Formula, Space group, measured, Method, Result
BaBiO₃, Pm3̄m, -, r²SCAN, ΔE_f -1.97 eV/atom
LiBeP, R3̄m, LiBeP (P4/nmm): volume = 13.15 Å³/atom (diffraction), r2SCAN+rVV10, average volume per atom 13.3 Å³ per atom
WTc₂Sn, Fm3̄m, -, r²SCAN, net spin moment 0.00 Bohr magnetons per atom
LiCdGaF₆, P3̄1c, -, PBE, average volume per atom 12.4 Å³ per atom
RbClF₂, R3̄m, -, r2SCAN+rVV10, ΔE_f -1.85 eV/atom
CoZrCl₇, C2/m, -, r2SCAN+rVV10, net spin moment 0.00 Bohr magnetons per atom
SrSbF, P4/nmm, -, r²SCAN, hyperbolic bandwidth 2.58 eV; C*_ab 15; L* 84; CIELAB a* -4; colour coordinate b* 14; smallest principal value of ħω_p 0.48 eV
LaAlO₃, Imma, -, DD-r2SCANH with spin-orbit coupling, lowest direct band-to-band transition energy minus band gap in DD-r2SCANH 0.03 eV